Computed values

Be3ZnTe4 (space group I-42m) by HSE -> total magnetic moment per atom 0.00 μB per atom
AcC2 (110) surface (space group I4/mmm) by r²SCAN+rVV10 -> E_vac − E_F 1.85 eV
ErNaS2 (space group I41/amd) by HSE (remark: 4f levels left out) -> calculated E_g 3.00 eV
ZnAs (space group Pbca) by a search for surface states (r²SCAN) (remark: may differ on a face or cut of like energy) -> calculated extent of unoccupied surface states into the band gap 0.00 eV, calculated energy by which filled surface states extend into the bandgap 0.00 eV, calculated energy range of the band gap covered by surface states 0.00 eV
wurtz-kesterite SnZnLi2Se4 by HSE -> calculated smallest direct band-gap energy E_g,dir 2.58 eV, calculated energy gap including spin-orbit interaction 2.46 eV; vs expt.: band gap = 1.87 eV (monoclinic), band gap = 2.0 eV (powder, diffuse reflectance)
μ-Ni7Nb6 (10-14) surface by r²SCAN -> E_vac − E_F 4.01 eV
Ir6MnRe (space group P4/mmm) by r²SCAN -> lowest antisite pair formation energy 0.11 eV
CdZn4S5 (space group R3m) by r²SCAN -> calculated smallest direct band-gap energy E_g,dir 2.09 eV; vs expt.: CdZn4S5 (alloy, F-43m): band gap = 3.25 eV (film, 190 nm, optical absorption)
Be35TcO36 (space group P3m1) by r²SCAN -> calculated density 3.22 g/cm3, E_coh per atom 6.20 eV per atom
MnCa2F6 (space group P42/mnm) by r²SCAN+U+rVV10 -> modulus of rigidity 22 GPa, elastic modulus 60 GPa
GaTc2Pa (space group Fm-3m) by r²SCAN -> total magnetic moment per atom 0.00 μB per atom
GaPd3Li4 (001) surface (space group Immm) by r²SCAN -> γ_surf 0.56 J m⁻²
InSb3Se6 (space group P21/m) by r²SCAN+rVV10 -> cell volume per atom 27.8 A^3/atom
Sc4Sr3O9 (01-12) surface (space group R3) by r²SCAN -> E_ad of CO on a metal(loid) cation -0.38 eV
NbPd2Pt (space group Pmmn), (021) surface by r²SCAN -> γ_surf 1.98 J m⁻²
AlInZnTe4 (space group I-4) by r²SCAN -> modulus of rigidity 19 GPa, elastic modulus 46 GPa
ordered Hf0.75Ti0.25O2 (space group P-1) by r²SCAN -> low-frequency dielectric constant 23.5
scheelite-type SrMoO4 (space group I41/a), neutral O vacancy, O-rich by HSE -> energy of formation 5.02 eV
Mg7Ba6 (space group R-3m) by r²SCAN -> cell volume per atom 39.0 A^3/atom
KHS2O7 (space group P21/c), (11-1) surface by r²SCAN -> γ_surf 0.12 J m⁻²
Dy2Fe17C3 (space group R-3m), (11-20) surface by the study of adsorption in BEEF-vdW (on RPBE's structures) -> standard deviation of the oxygen adsorption energy over the BEEF-vdW ensemble 0.39 eV, standard deviation of the carbon adsorption energy over the BEEF-vdW ensemble 0.30 eV, σ_BEEF-vdW(ΔE_ads(C) − ΔE_ads(O)) 0.58 eV
NiSr2TeO6 (space group P-1), neutral vacancy on the oxygen sublattice (V_O), O-rich by r²SCAN -> energy of formation 3.41 eV
HgCdTeS (space group Pmc21) by r²SCAN+rVV10 -> total magnetic moment per atom 0.00 μB per atom
InCd2CuSe4 (space group I-42m) by r²SCAN -> ΔH_f -0.65 eV per atom
orthorhombic neodymium orthoferrite by HSE06, on the structure from r²SCAN -> electronic dielectric constant 5.14; vs expt.: electronic permittivity = 5.53 (orthorhombic perovskite, single crystal, along b, 300 K, IR reflectivity above phonon frequencies)
Ni3TmAs2 (space group Pmmn) by r²SCAN+rVV10 -> ΔH_f -0.79 eV per atom
Mo5GeB2 (space group I4/mcm) by r²SCAN -> cell volume per atom 12.8 A^3/atom
O1-nickel dioxide (space group P-3m1), copper replacing nickel (Cu_Ni) by the study of a defect (r²SCAN+rVV10, along one configuration coordinate) -> full width at half maximum of the defect emission at room temperature 0.28 eV, defect electron-phonon coupling strength (Huang-Rhys S) 2.9
Hg3Gd (space group P63/mmc) by r²SCAN -> modulus of rigidity 17 GPa, elastic modulus 47 GPa
La4Sb3O4 (space group I4/mmm) by r²SCAN+rVV10 -> total magnetic moment per atom 0.00 μB per atom
InAuCa (space group Pnma) by r²SCAN+rVV10 -> ΔH_f -0.75 eV per atom
WMnPt6 (space group P4/mmm) by r²SCAN -> B_0 252 GPa